Calculated properties

Compound	Symmetry	Case	Functional	Theoretical direct gap E_g,dir [eV]	experimental value
yttrium scandium indium nitride (YScInN3)	I4mm	+1% biaxial strain in the (100) plane	GLLB-SC	2.005	-
zinc-blende AlP	F-43m	-	GW (G0W0@PBE)	3.948	smallest direct gap 3.62 eV (experimental value from Madelung's handbook)
AlBN2	P-6m2	-	PBEsol+D3(BJ)	2.211	-
Al3AsP2	P3m1	-1.5% uniaxial strain along [0001]	DFT-PBEsol	2.302	-
cadmium zinc sulfide (CdZn3S4)	P3m1	-	PBE0@PBE	3.180	Cd0.25Zn0.75S (alloy, P63mc): band gap 3.2 eV (film, optical absorption)
Ag2PbSnSe4	I-4	+3.38% shear strain between [110] and [001]	PBE+D3	1.061	-
Hf5S2Se8	P-3m1	-	HSE03	1.786	-
Al3As2In3PSb3	Cm	at 2 GPa	PBE0	1.482	-
Bi2Se3	-	sheet	DFT-PBE	1.272	-
GeN8Si5	I-4	-	revPBE	3.908	-
As3Ga5InP3	P3m1	at 4.5 GPa	HSE06@PBE	1.630	-